DFT results

- InScY2N4 (space group I4/mmm, tetragonal): DFT-HSE06 theoretical band gap 1.6 eV
- ordered Ti2Mg0.5Cd0.5 (space group Cmmm, orthorhombic): HSEsol theoretical band gap 0.0 eV
- PbCr5 (space group Cmmm, orthorhombic), with the lattice vectors of V5Pb: DFT-r2SCAN (remark: doubtful) theoretical band gap 0.0 eV
- TaCs3Te2Po2 (space group Fmm2, orthorhombic): revM06 theoretical band gap 3.5 eV
- ZnBeSeTe (space group Pmm2, orthorhombic), ε_[001] = +1.2%, uniaxial: DFT-HSE06 theoretical band gap 2.3 eV
- AgY (space group P63/mmc, hexagonal): DFT-HSE06 theoretical band gap 0.0 eV; vs lab value: AgY (B2 (CsCl type), Pm-3m): band gap 0 eV (a metal, no gap)
- In2Au (space group Fm-3m, cubic), ε_[111] = +1.6%, uniaxial: DFT-HSE06 theoretical band gap 0.0 eV; vs lab value: unstrained In2Au (Fm-3m): band gap 0 eV (a metal, no gap)
- 1T-HfS2 (space group P-3m1), at 2 GPa: DD-PBE0 theoretical band gap 1.4 eV; vs lab value: HfS2 (1T octahedral layered, P-3m1) at ambient pressure: band gap 1.96 eV